formula & symmetry & system & theory & remark & result & experimental value \\
\hline
ScHf5 & P-62m & at 1 GPa & DFT-PBE & - & mean density of states in a window of roughly ±0.2 eV centred on E_F 0.668 states/eV per atom & - \\
Ru2RhPt & P2/m & at 5 GPa & revTPSS & - & mean density of states in a window of roughly ±0.2 eV centred on E_F 1.149 states/eV per atom; Fermi-surface average of v_F 4.664 10⁵ m/s & - \\
VNbC2 & P-6m2, no. 187 & - & DFT-PBE & - & mean density of states in a window of roughly ±0.2 eV centred on E_F 0.529 states/eV per atom; Fermi-surface average of v_F 4.077 10⁵ m/s & - \\
Ti2Nb2CN3 & Pmmm, no. 47 & -1% equibiaxial strain in (100) & RPBE & doubtful: the k-mesh, or the interpolation on it, may be too coarse & mean density of states in a window of roughly ±0.2 eV centred on E_F 0.400 states/eV per atom & - \\
MnNiP & P-62m, no. 189 & -1.5% equibiaxial strain in (0001) & DFT (LDA) & doubtful & mean density of states in a window of roughly ±0.2 eV centred on E_F 0.773 states/eV per atom; average in-plane stress (tensile positive) -4.443 GPa & - \\
Cs2AuCl4 & I4/mmm & - & DFT-PBEsol & - & mean density of states in a window of roughly ±0.2 eV centred on E_F 0.316 states/eV per atom & - \\
ordered Ta0.5Nb0.5O2 & - & isolated sheet & DFT-PBEsol & - & mean density of states in a window of roughly ±0.2 eV centred on E_F 0.555 states/eV per atom & - \\
MoNbSi2 & R-3m & - & DFT-PBEsol & - & mean density of states in a window of roughly ±0.2 eV centred on E_F 0.878 states/eV per atom; Fermi-surface average of v_F 3.950 10⁵ m/s & - \\
NdLa & R-3m, no. 166 & -1.5% equibiaxial strain in (0001) & DFT-PBE & - & mean density of states in a window of roughly ±0.2 eV centred on E_F 2.635 states/eV per atom; Fermi-surface average of v_F 2.115 10⁵ m/s; spin polarization P close to the Fermi level 50.49 %; largest atomic spin magnetic moment 3.293 μ_B; energy difference ΔE with respect to the unstrained lattice 2.855 meV atom⁻¹; average in-plane stress (tensile positive) -0.843 GPa & - \\
Pb3Si7 & I-4m2, no. 119 & in the Sn3Si7 lattice & DFT-PBEsol & - & mean density of states in a window of roughly ±0.2 eV centred on E_F 0.217 states/eV per atom & - \\
MgNiH2 & P4/mmm, no. 123 & +3% (001) biaxial strain, out-of-plane dimension fixed & DFT-PBE & - & mean density of states in a window of roughly ±0.2 eV centred on E_F 0.186 states/eV per atom; Fermi-surface average of v_F 7.445 10⁵ m/s; average in-plane stress (tensile positive) 7.484 GPa & - \\
ordered CoGe0.5Si0.5 & P4/mmm, no. 123 & - & DFT-PBE & - & mean density of states in a window of roughly ±0.2 eV centred on E_F 0.750 states/eV per atom; Fermi-surface average of v_F 2.965 10⁵ m/s; spin polarization P close to the Fermi level -51.38 %; largest atomic spin magnetic moment 0.706 μ_B & - \\
ordered NiSi0.25Ge0.75 & Pm, no. 6 & - & DFT (r2SCAN) & - & mean density of states in a window of roughly ±0.2 eV centred on E_F 0.264 states/eV per atom & - \\
PdNi & R-3m & - & DFT-PBEsol & - & mean density of states in a window of roughly ±0.2 eV centred on E_F 1.660 states/eV per atom; Fermi-surface average of v_F 2.804 10⁵ m/s; spin polarization P close to the Fermi level -77.76 %; largest atomic spin magnetic moment 0.866 μ_B & - \\
TaW & Cmmm, no. 65 & -3.6% equibiaxial strain in (100) & DFT-PBEsol & - & mean density of states in a window of roughly ±0.2 eV centred on E_F 0.629 states/eV per atom; Fermi-surface average of v_F 7.264 10⁵ m/s; energy difference ΔE with respect to the unstrained lattice 58.03 meV atom⁻¹; average in-plane stress (tensile positive) -16.52 GPa & - \\
rock-salt ZrN & Fm-3m & - & DFT-PBE & - & mean density of states in a window of roughly ±0.2 eV centred on E_F 0.337 states/eV per atom; Fermi-surface average of v_F 10.10 10⁵ m/s; G_H 147.0 GPa; E_VRH 368.8 GPa; elastic tensor component C11 529.0 GPa; elastic tensor component C12 111.2 GPa & shear modulus = 157 GPa (cubic rocksalt), Young's modulus = 340 GPa (sound velocity), C11 = 471 GPa (295 K, neutron scattering), C12 = 88 GPa (295 K, neutron scattering) \\
BaSrNbTiO6 & P4mm, no. 99 & -2.4% equibiaxial strain in (001) & revPBE & - & mean density of states in a window of roughly ±0.2 eV centred on E_F 0.189 states/eV per atom & - \\
NiPt & R-3m, no. 166 & in the NiCu lattice & WC & - & mean density of states in a window of roughly ±0.2 eV centred on E_F 1.347 states/eV per atom; Fermi-surface average of v_F 3.760 10⁵ m/s; spin polarization P close to the Fermi level -44.24 %; largest atomic spin magnetic moment 0.565 μ_B & unstrained Ni0.5Pt0.5 (alloy, Fm-3m): ordered moment = 0.28 μB (for Ni, magnetic diffuse neutron scattering) \\
Cu2TlTe2 & I4/mmm, no. 139 & external pressure of 1 GPa & DFT-PBE & - & mean density of states in a window of roughly ±0.2 eV centred on E_F 0.346 states/eV per atom & - \\
CuGaC & F-43m & - & DFT-PBEsol & - & mean density of states in a window of roughly ±0.2 eV centred on E_F 0.041 states/eV per atom & - \\
aluminum & Fm-3m, no. 225 & - & DFT (LDA) & - & mean density of states in a window of roughly ±0.2 eV centred on E_F 0.401 states/eV per atom; Fermi-surface average of v_F 15.13 10⁵ m/s & - \\
TaSi3C2Ge2 & P3m1, no. 156 & - & DFT (r2SCAN) & - & mean density of states in a window of roughly ±0.2 eV centred on E_F 0.345 states/eV per atom & - \\
AgIn4 & P-6m2, no. 187 & - & DFT (r2SCAN) & doubtful & mean density of states in a window of roughly ±0.2 eV centred on E_F 0.325 states/eV per atom & - \\
ordered TaSi1.5Ge1.5C & R3m, no. 160 & - & DFT (LDA) & - & mean density of states in a window of roughly ±0.2 eV centred on E_F 0.534 states/eV per atom & - \\
Mo4Co3 & R3, no. 146 & external pressure of 10 GPa & DFT-PBE & doubtful & mean density of states in a window of roughly ±0.2 eV centred on E_F 1.295 states/eV per atom; spin polarization P close to the Fermi level -2.61 % & - \\
TiNbCSi & R3m, no. 160 & - & DFT-PBEsol & - & mean density of states in a window of roughly ±0.2 eV centred on E_F 0.614 states/eV per atom; Fermi-surface average of v_F 4.072 10⁵ m/s & - \\
CoSe & Fm-3m & at 3 GPa & r2SCAN+rVV10 & - & mean density of states in a window of roughly ±0.2 eV centred on E_F 0.954 states/eV per atom; Fermi-surface average of v_F 5.136 10⁵ m/s & - \\
ZrTi3NbN5 & I4mm & - & DFT (r2SCAN) & - & mean density of states in a window of roughly ±0.2 eV centred on E_F 0.397 states/eV per atom & - \\
Ca2SnPCl3 & P4/mmm, no. 123 & - & DFT-PBEsol & doubtful: the k-mesh, or the interpolation on it, may be too coarse & mean density of states in a window of roughly ±0.2 eV centred on E_F 0.126 states/eV per atom & - \\
MgGeNBi & P3m1, no. 156 & - & DFT-PBE & - & mean density of states in a window of roughly ±0.2 eV centred on E_F 0.234 states/eV per atom; Fermi-surface average of v_F 4.838 10⁵ m/s; G_H 9.16 GPa; E_VRH 25.38 GPa; elastic tensor component C11 63.46 GPa; elastic tensor component C12 16.96 GPa & - \\
ordered Mg0.25Zn0.75S & Pm-3m, no. 221 & external pressure of 7.5 GPa & DFT-PBEsol & doubtful & mean density of states in a window of roughly ±0.2 eV centred on E_F 0.087 states/eV per atom & - \\
InCu2 & P6/mmm, no. 191 & in the LaCu2 lattice & DFT (LDA) & - & mean density of states in a window of roughly ±0.2 eV centred on E_F 0.397 states/eV per atom; Fermi-surface average of v_F 9.670 10⁵ m/s & - \\